We ran PBE0 on antifluorite Li2Te and found that its theoretical band-gap energy is 3.84 eV.
When Ni3 Pd2 Pt1 (space group R-3m, no. 166) (lattice fixed to that of Co2PtNi3) is calculated with PBEsol, the density of electronic states g(E) within roughly 0.4 eV on either side of the Fermi level is 1.460 states/eV per atom, the spin polarization ratio near the Fermi energy is -43.57 % and the largest local spin magnetic moment μ_spin is 0.702 μB.
We ran HSE06 on CsRb2RhO4 (space group I-4m2) (-2% uniaxial strain along [001]) and found that its unit-cell edge length a is 6.623 angstrom, its length of lattice vector c is 7.614 angstrom, its ρ is 4.682 g cm⁻³, its mean nearest-neighbour (NN) spacing is 2.269 angstrom, its shortest O nearest-neighbour distance is 1.837 angstrom and its first-shell O bond distance (max.) is 1.837 angstrom.
When Ir1 Sn2 (space group Fm-3m, no. 225) ((110)-plane biaxial strain: -1.5%) is calculated with PBEsol, the atomic volume is 20.9 A^3/atom. When unstrained Ir1 Sn2 (Fm-3m) is measured, the volume is 21.22 Å³/atom (diffraction).
When θ-TaN (sheared by +6.75% between the [1-100] and [11-20] axes) is calculated with HSE06, the strain energy is 39.21 meV per atom and the shear stress τ is 17.71 GPa.
When Au1 Pd2 Pt1 (space group P4/mmm, no. 123) ((001)-plane biaxial strain: +1%) is calculated with HSE06, the density of electronic states g(E) within roughly 0.2 eV on either side of the Fermi level is 0.946 states/eV per atom, the avg. Fermi velocity vF is 3.890 10⁵ m/s and the mean in-plane normal stress in the tension-positive convention is 1.341 GPa.
We ran PET-MAD-S 1.6 (machine-learned potential) on Mo4IrRhCu2 (space group P4/mmm) (-1.5% biaxial strain in the (001) plane) and found that its atomic volume is 13.9 A^3/atom.
We ran r2SCAN-L on Al1 Ru4 (space group I4/m, no. 87) and found that its density of electronic states g(E) within roughly 0.2 eV on either side of the Fermi level is 1.230 states/eV per atom.
When Ba3 In1 La3 O9 (space group R3, no. 146) is calculated with PBEsol (remark: doubtful), the hole effective mass (harmonic mean over directions) is 2.248 m_0.
When Al2 Ga2 N7 Sc3 (space group I4mm, no. 107) is calculated with PBEsol, the E_form is -1.27 eV/atom.
We ran PET-MAD-S 1.6 (machine-learned potential) on Au1 Ga1 Se4 Zn2 (space group I-42m, no. 121) and found that its atomic volume is 23.6 A^3/atom.
When Cd1 Ce1 Cu1 (space group P-62m, no. 189) is calculated with HSE06 (remark: doubtful: it includes the strain energy of another functional's geometry), the E_form is -0.45 eV/atom.
When Mn2Fe3Al4 (space group P-3m1) (at 4 GPa) is calculated with HSE06 (remark: doubtful), the theoretical band-gap energy is 0.00 eV.
When Cu1 Ga2 Mn1 Ru4 (space group P4/mmm, no. 123) is calculated with PBEsol, the density of electronic states g(E) within roughly 0.2 eV on either side of the Fermi level is 0.971 states/eV per atom, the spin polarization ratio near the Fermi energy is 6.17 %, the largest local spin magnetic moment μ_spin is 2.511 μB and the orbital moment of the most magnetic element is 0.031 μB.
We ran revTPSS on Co2 Fe1 Mn1 Ni4 (space group Pmm2, no. 25) and found that its density of electronic states g(E) within roughly 0.2 eV on either side of the Fermi level is 0.797 states/eV per atom, its spin polarization ratio near the Fermi energy is -38.92 % and its largest local spin magnetic moment μ_spin is 3.284 μB.
We ran rMS-RPBEl on Mo1 Te4 W1 (space group Cmm2, no. 35) (remark: doubtful: it includes the strain energy of another functional's geometry) and found that its E_form is -0.18 eV/atom.
We ran rVV10 on C6H16O14 (space group P-1) (at 2 GPa) and found that its theoretical band-gap energy is 4.91 eV.
We ran PET-OMat-S (machine-learned potential) on Ga2 Ge1 Sn1 Sr3 (space group Imm2, no. 44) and found that its atomic volume is 29.9 A^3/atom.
We ran PBEsol on Ni6Ge2Si (space group P-62m) and found that its atomic volume is 11.3 A^3/atom.
We ran rVV10 on C3H6MoN2O6 (space group P2_1/m, no. 11) (at 1.5 gigapascals) and found that its atomic volume is 9.9 A^3/atom. In experiments on C3H6MoN2O6 (P21/m) at ambient pressure, the volume is 10.82 Å³/atom (173 K, diffraction).
When Ir1 Ti3 (space group Immm, no. 71) is calculated with HSE06, the density of electronic states g(E) within roughly 0.2 eV on either side of the Fermi level is 0.752 states/eV per atom, the avg. Fermi velocity vF is 3.517 10⁵ m/s, the VRH shear modulus G is 92.90 GPa, the E_VRH is 237.5 GPa, the energy per atom referenced to the Pm-3n structure is -27.40 meV per atom and the Hill-averaged Poisson ratio is 0.278.
When Cd1 Pb2 S4 Sn1 (space group P4/mmm, no. 123) is calculated with WC, the theoretical band-gap energy is 0.00 eV.
When Ga2 La1 Mg5 (space group Immm, no. 71) is calculated with TM, the density of electronic states g(E) within roughly 0.2 eV on either side of the Fermi level is 0.401 states/eV per atom.
We ran r2SCAN on CoPtNi2Si5 (space group Imm2) and found that its atomic volume is 13.3 A^3/atom.